First-principles data

CdSn2F6 (space group P-1, #2) by r2SCAN+rVV10 => volume 15.7 Å³ per atom
YCuSnTe3 (space group Pnma) by r2SCAN+rVV10 => volume 28.2 Å³ per atom
Sc2ZrIn (space group P4/mmm, #123) by r²SCAN => volume 23.0 Å³ per atom
RbKPdS2 (space group Imm2, #44) by r2SCAN+rVV10 => volume 24.8 Å³ per atom
Fe3ZnN (space group R-3m, #166) by r²SCAN => volume 11.1 Å³ per atom
Li2Ca2Si2O7 (space group P6122) by r²SCAN => volume 11.8 Å³ per atom; vs measured: volume = 11.90 Å³/atom (295 K, diffraction)
CuMg(SeO4)2 (space group P21/c, #14) by r²SCAN => volume 12.6 Å³ per atom
ordered Mg0.5Zn0.5Pd (space group P4/mmm, #123) by r²SCAN => volume 14.8 Å³ per atom
C10H15N3O4 (space group Pc, #7) by r2SCAN+rVV10 => volume 8.7 Å³ per atom
CeGd3S4 (space group C2/m, #12) by r²SCAN => volume 22.4 Å³ per atom
CaPdGaGe2 (space group I4mm, #107) by r²SCAN => volume 19.8 Å³ per atom
C12H8N6O2S2 (space group P-1, #2) by r2SCAN+rVV10 => volume 10.3 Å³ per atom
ScIr2Al (space group P4/mmm, #123) by r²SCAN => volume 15.0 Å³ per atom
YIr2Si4 (space group Pnma, #62) by r²SCAN => volume 15.7 Å³ per atom
Cu2HfSn (space group P63/mmc, #194) by r²SCAN => volume 16.6 Å³ per atom
RhPtAs (space group F-43m, #216) by r²SCAN => volume 16.1 Å³ per atom
Y2ScSe3 (space group Immm, #71) by r²SCAN => volume 22.8 Å³ per atom
CaCo2B2N (space group I4/mmm) by r²SCAN => volume 10.3 Å³ per atom
Pd12Pt5Ag (space group C2/m, #12) by r²SCAN => volume 15.1 Å³ per atom
BaLaZnNbO6 (space group P1, #1) by r²SCAN => volume 13.2 Å³ per atom
Pt5Sb (space group Cmmm, #65) by r²SCAN => volume 16.1 Å³ per atom
Y2CuAu (space group Amm2) by r²SCAN => volume 22.8 Å³ per atom
yttrium oxyselenide (space group I4/mmm, #139) by r²SCAN => volume 17.6 Å³ per atom
ordered ScGa0.5Al0.5 (space group P4/mmm, #123) by r²SCAN => volume 18.9 Å³ per atom